Computed values

compound, space group, case, theory, remark, result, measured
fcc Cd, -, -, vdW-DF-cx, -, calculated electronic band gap 0.00 eV, "Cd (phase not stated): band gap = 0 eV (metallic, no gap)"
GeSiO₄, F4̄3m, pressure: 1.5 GPa, r²SCAN, -, calculated electronic band gap 5.16 eV, -
Sr₂HfSnO₆, C2/m, -, AM05, -, mean atomic volume 13.4 Å3/atom, -
FeCoMnNi, Pmmm, +1% uniaxial strain parallel to [100], PET-OMat-S (machine-learned potential), -, mean atomic volume 10.9 Å3/atom, -
Cu2GaAlO4, P-3m1, on the lattice of Cu2InAlO4, SevenNet-0 (machine-learned potential), -, elastic constant C44 33.83 GPa; Hill-averaged Poisson ratio 0.310; longitudinal sound velocity v_l (polycrystalline) 5.796 km s⁻¹; polycrystalline shear wave velocity 3.044 km s⁻¹; Θ_D (elastic) 440.8 K, -
NiAl₂B₆, C2/m, -, MACE-MPA-0 (machine-learned potential), -, lowest zone-centre optic mode frequency (negative when imaginary) 68.53 cm-1, -
HfVO₄, Pc, spin-unpolarized, RPBE, doubtful: it includes the strain energy of another functional's geometry, energy relative to the ferromagnetically initialized configuration 261.8 meV per V atom, -
BaZrO₃, I4/mcm, -0.5% uniaxial strain parallel to [001], SevenNet-0 (machine-learned potential), -, mean atomic volume 15.4 Å3/atom, unstrained BaZrO3 (Pm-3m): volume = 14.73 Å³/atom (diffraction)
AuCu2, I4/mmm, +1% uniaxial strain along [110], WC, -, calculated electronic band gap 0.00 eV, -
CsCl-type TlI, Pm3̄m, -, CHGNet 0.3.0 (machine-learned potential), -, mean atomic volume 38.3 Å3/atom, volume = 36.99 Å³/atom (diffraction)
NbFeSb half-Heusler, -, -, r²SCAN, -, B_0 180 GPa, -
CaCdZn₂O₄, Amm2, -, PBEsol+SOC, -, calculated electronic band gap 0.78 eV, -
NaScW₂O₈, I4̄, -, PBE, -, calculated electronic band gap 3.21 eV, -
NiPtCuAl, F4̄3m, -, PBE, -, density of states N(E) averaged over approximately E_F ± 0.2 eV 0.502 states/eV per atom; ⟨v_F⟩ 6.383 10⁵ m/s, -
CsMn₂P₂, I4/mmm, -, LDA, "doubtful: the run may have ended in a false, metastable or unconverged electronic or spin state", density of states N(E) averaged over approximately E_F ± 0.2 eV 0.806 states/eV per atom; spin polarization ratio near the Fermi energy -63.65 %; largest local magnetic moment (spin contribution) 1.576 μB, "ordered moment = 2.94 μB (for Mn, 3.5 K, neutron powder diffraction)"
B2 CoFe, Pm-3m, -, r²SCAN+rVV10, -, density of states N(E) averaged over approximately E_F ± 0.2 eV 0.348 states/eV per atom; ⟨v_F⟩ 6.590 10⁵ m/s; spin polarization ratio near the Fermi energy -25.32 %; largest local magnetic moment (spin contribution) 3.019 μB, "ordered moment = 2.9 μB (for Fe, ordered alloy, neutron diffraction and magnetometer)"
RbAu₃O₂, P3̄m1, -, HSE06@PBE, -, calculated direct band gap 2.811 eV, -
In₃GaPSb₃, Pmm2, "biaxial ε_∥ = +2.25%, (001) plane", PBEsol, -, total energy per atom referenced to zero strain 6.312 meV per atom; avg. in-plane stress (+ = tension) 1.383 GPa, -
Ba₂ErVO₆, Fm3̄m, -, PBE+U, -, mean atomic volume 14.3 Å3/atom, -
TaGe, F4̄3m, pressure: 4 GPa, vdW-DF-cx, -, calculated electronic band gap 0.00 eV, -
MgTiO3, C2/m, "+3% biaxial strain in the (001) plane, other dimensions held", r²SCAN, -, CBM effective mass 4.86 m_0, -
anatase TiO2, I41/amd, at 4.5 GPa, PBE0, -, calculated direct band gap 4.692 eV, "TiO2 (anatase, I41/amd) at ambient pressure: smallest direct gap = 3.98 eV (experiment quoted from earlier work)"
Sr₂HfRuO₆, I4/m, "biaxial ε_∥ = +2%, (001) plane", PBEsol, -, net magnetization 0.20 μ_B/atom, -
NaMnVF₆, P4₂nm, -, PBE+U, -, net magnetization 0.78 μ_B/atom, -
TaNbSb₂O₁₀, Pm, -, r²SCAN, -, CBM effective mass 0.54 m_0, -
Au₃Cl₂Br, Immm, -, PBEsol, -, density of states N(E) averaged over approximately E_F ± 0.2 eV 0.351 states/eV per atom, -
HgCd2O3, Cm, -, PBEsol, -, mean atomic volume 16.9 Å3/atom, -
BaAg₂S₂, P3̄m1, "biaxial ε_∥ = -1.5%, (101̄0) plane", PBEsol, -, mean atomic volume 22.7 Å3/atom, unstrained BaAg2S2 (P-3m1): volume = 23.97 Å³/atom (diffraction)
Sr₂Hf₂O₅Te, I422, pressure: 4 GPa, r²SCAN, -, relative volume variation -3.302 %, -
c-BN, -, "+3% [111] uniaxial strain, lateral dimensions fixed", HSE06, -, calculated electronic band gap 5.84 eV, "unstrained BN (cubic, F-43m): band gap = 6.4 eV"
Rb₂BaMgP₂O₈, P3̄m1, -, PBEsol, -, B_0 78 GPa, -
PbCr₂Nb₂O₉, Cmc2₁, -, r²SCAN, -, net magnetization 0.43 μ_B/atom, -